Calculated properties

hybrid DFT (HSE06) gives tetragonal gallium(III) arsenide (100) (P42/mnm) (17.3 Å thick) a computed band gap of 1.64 eV. As measured, GaAs (phase not stated) has a band gap of 1.43 eV (low-temperature grown).

PBEsol+U gives Sr2CrNbO6 (Fm-3m) (remark: not the ground state) a computed band gap of 2.20 eV. In experiments on Sr2CrNbO6 (Fm-3m), the band gap is 2.36 eV (diffuse reflectance).

hybrid DFT (HSE06) gives a (010)-oriented film of Ni2SnSb (≈10-Å-thick layer with the outermost Sn substituted by Au, indices in the ordered crystal's lattice basis) a computed band gap of 0.00 eV.

DFT (r2SCAN) gives a (110)-oriented film of Ta2NbRu2Cu (thickness ≈ 8 Å, Co substituted for the outermost Ru) a computed band gap of 0.00 eV.

DFT (PBEsol) predicts that the (101) surface of Y2Pd2Ga (P4/mbm) (11.5 Å film) has a computed band gap of 0.00 eV.

hybrid DFT (HSE06) gives tetragonal Fe4Pt5 (I4/mmm) a computed band gap of 0.00 eV.

hybrid DFT (HSE06) predicts that orthorhombic ZrTaC2 (010) (Pmmn) (6.8 Å thick) has a computed band gap of 0.00 eV.

BEEF-vdW gives Ca2Nb4Ir3Pt (Amm2) a computed band gap of 0.00 eV.

DFT (r2SCAN) predicts that Au4Si (I-42m) has a computed band gap of 0.00 eV.

hybrid DFT (HSE06) gives a (010)-oriented film of Ga2PSb (~7 Å thick ({11-20} of the parent hexagonal lattice), outermost Ga replaced by Al) a computed band gap of 0.00 eV.

DFT (r2SCAN) predicts that tetragonal CdZn4SSe4 (100) (I-4m2) (4.0 Å thick) has a computed band gap of 2.52 eV.

r2SCAN+D3(BJ)-ATM gives the (001) surface of Ti5VGa6 (Immm) (11.7 Å film) a computed band gap of 0.00 eV.

hybrid DFT (HSE06) predicts that monoclinic Mg6Si2SO (C2/m) has a computed band gap of 0.31 eV.

hybrid DFT (HSE06) predicts that Fe2Si7GeAs3P5 (P1) has a computed band gap of 1.82 eV.

sX-LDA gives orthorhombic Pb2SnS3 (010) (Imm2) (8.8 Å thick) a computed band gap of 0.54 eV.

DFT (PBEsol) predicts that orthorhombic Zr5In (010) (Cmmm) (6.8 Å thick) has a computed band gap of 0.00 eV.

HSE12s predicts that trigonal HfTaN2 (10-10) (P-3m1) (7.7 Å thick) has a computed band gap of 0.00 eV.

hybrid DFT (HSE06) gives cubic Mn2ZnGa (Fm-3m) a computed band gap of 0.00 eV.

hybrid DFT (HSE06) predicts that the (001) surface of TiZnBi (I4/mmm) (13.7 Å film) has a computed band gap of 0.00 eV.

DFT (LDA) predicts that orthorhombic In2PAs (100) (Pmn21) (10.6 Å thick) has a computed band gap of 0.74 eV.

hybrid DFT (HSE06) gives hexagonal TaVB4 (P6/mmm) a computed band gap of 0.00 eV.

hybrid DFT (HSE06) gives orthorhombic YSc2Cu (Cmcm) a computed band gap of 0.00 eV.

mBJ gives triclinic CdZnO2 (P1) a computed band gap of 1.67 eV.

DFT (r2SCAN) gives tetragonal Nb3B2 (P4/mbm) a computed band gap of 0.00 eV. In the lab, it shows a band gap of 0 eV (metallic, no gap).